DFT (LDA) gives Rh₂EuAs₂ (space group I4/mmm) a density of states within about 0.2 eV of the Fermi level of 0.903 states/eV per atom, a spin polarisation near the Fermi level of 19.93 % and a largest spin moment on one atom of 6.641 μB.

optB88-vdW gives a (001) thin film of TaAlO₄ (approximately 10 Å thick, with Se on the outermost O sites) an ionization potential of 6.2 eV.

MACE-MPA-0 (machine-learned potential) gives Zn₂SO (space group P4/mmm) a lowest optical phonon at the zone centre (negative if imaginary) of -189.0 cm⁻¹.

DFT (PBE) gives Zr₄CN₃ (space group Pm3̄m) a bulk modulus of 245 GPa.

DFT (LDA) gives Sn incorporated on the Al sublattice (Sn_Al) (site 2 of 3) in GaAl₃O₆ (space group R3) (doped with 16.7% tin) a computed widest gap near the Fermi level of 2.354 eV and a computed gap between filled and empty levels of 0.000 eV. Measurements on GaAl3O6 (alloy, R-3c) find a band gap of 7.88 eV (film, XPS energy-loss onset).

DFT (PBEsol) gives Al₂Mo₃C (space group P4₁32) a formation energy of -0.2 eV per atom.

DFT (PBEsol) predicts that the (112̄0) surface of Ga₃In₂As₅ (space group R3m) (8.2 Å thick film) has an ionization potential of 5.0 eV.

optB88-vdW predicts that the (1 1 0) surface of PtTiSi (space group F4̄3m) (10.4 Å thick film) has an ionization potential of 4.1 eV.

PET-OMat-S (machine-learned potential) gives BiRu₃Hf₃P₂ (space group P6̄) a shear modulus (Hill average) of 63.02 GPa, a Young's modulus (Hill average) of 167.2 GPa, a highest zone-centre vibration of the computed cell of 349.8 cm⁻¹, a Poisson's ratio (Hill average) of 0.327, a longitudinal speed of sound in a polycrystal of 4.491 km/s and a transverse speed of sound in a polycrystal of 2.279 km/s.

r2SCAN+rVV10 predicts that the (100) surface of Mg4ZnO5 (space group C2/m) (4.3 Å film) (remark: doubtful: it includes the strain energy of another functional's geometry) has a surface energy of 3.4 J/m².

rev-vdW-DF2 predicts that a neutral Sc interstitial in ScAgGe (space group P31m) (27-atom cell) (remark: doubtful: a label or description may not fit the structure that was computed) has a density of states within about 0.4 eV of the Fermi level of 0.454 states/eV per atom.

mBJ gives In incorporated on the Sn sublattice (In_Sn) (site 1 of 2) in Sn₂CdMgO₆ (space group R3) (1/8 substitution) a net spin moment of the cell of 1 μB and a largest spin moment on one atom of 0.130 μB.

PBE+D3(BJ) gives a 2D form of 2H-WSSe (space group P6₃mc) (1L) a hole mass (harmonic mean over directions) of 0.470 m_e.

DFT (PBEsol) gives the (0 0 1) surface of reidite (ZrSiO₄) (space group I4₁/a) (10.5 Å thick film) an electron affinity of 3.3 eV.

optB88-vdW predicts that SnZrHf₂O₈ (space group Cm) has a volume of 14 Å³ per atom.

WC predicts that the (0001) surface of 4H-Ag (space group P6₃/mmc) (12.1 Å thick film) has a density of states within about 0.2 eV of the Fermi level of 0.289 states/eV per atom.

r2SCAN+rVV10 gives Sn₂CuAuNi₄ (space group R3̄m) a density of states within about 0.4 eV of the Fermi level of 0.508 states/eV per atom.

DFT (r2SCAN) predicts that Ge incorporated on the P sublattice (Ge_P) in Ta₄As₃P (space group C2) (doped with 16.7% germanium) has a computed gap between filled and empty levels of 0.000 eV.

PET-MAD-S 1.6 (machine-learned potential) predicts that LiZn5 (space group P-62m) has a bulk modulus of 68 GPa.

DFT (PBEsol) gives a neutral W antisite on the Mo site (W_Mo) in WMoN₂ (space group P6̄m2) (32-atom supercell) a density of states within about 0.4 eV of the Fermi level of 0.519 states/eV per atom.

DFT (PBE) predicts that a neutral vacancy on the Co sublattice (V_Co) in Co₄NbTa (space group F4̄3m) (24 atoms per supercell, pure elements as reference) has a formation energy of 2.1 eV.

vdW-DF-cx predicts that GaSc2AlB2N6 (space group Cm) (remark: doubtful: it includes the strain energy of another functional's geometry) has an energy of mixing from GaAl3B2N6 and GaSc3B2N6 in the Cm structure of -70.94 meV/atom.

DFT (PBEsol) predicts that the (1 1 0) surface of diamond (C) (H-passivated thin film, t = 12.6 Å) has an electron affinity of 0.9 eV.

DFT (PBEsol) predicts that Ni₄GeSi₃ (space group Pm) has a lattice constant a of 5.147 Å, a lattice constant b of 3.385 Å and a lattice constant c of 5.569 Å.

DFT (r2SCAN) gives the (001) surface of Cr (space group Im-3m) (8.5 Å film) (remark: doubtful) a work function of 4.0 eV. Measurements on Cr (Im-3m) find a work function of 4.5 eV.

DFT (PBE) predicts that the (112̄0) surface of RuMo (space group P6̄m2) (6.9 Å thick film) has a density of states within about 0.2 eV of the Fermi level of 1.263 states/eV per atom.

WC predicts that the (110) surface of Mg2Zn (space group C2/c) (8.6 Å film) (remark: doubtful: it includes the strain energy of another functional's geometry) has a surface energy of 0.9 J/m².

DFT (PBE) predicts that the (1 0 1) surface of Ni₂B (space group I4/mcm) (4.8 Å thick film) (remark: doubtful: it includes the strain energy of another functional's geometry) has a surface energy of 2.2 J/m².

HSE06@PBE predicts that Ca₂NI (space group R3̄m) has a computed band gap of 3.5 eV.

rSCAN predicts that Sn₂Ag₃Li₃ (space group Pmm2) has a density of states within about 0.4 eV of the Fermi level of 0.280 states/eV per atom.

PET-MAD-S 1.6 (machine-learned potential) gives Ga₃InAs₂Sb₂ (space group Fmm2) a longitudinal speed of sound in a polycrystal of 4.156 km/s, a transverse speed of sound in a polycrystal of 2.386 km/s and an elastic Debye temperature of 262.5 K.

DFT (PBEsol) gives a 2D form of Ni₂FeBr₆ (space group C2/m) (1L) a computed band gap of 0.0 eV.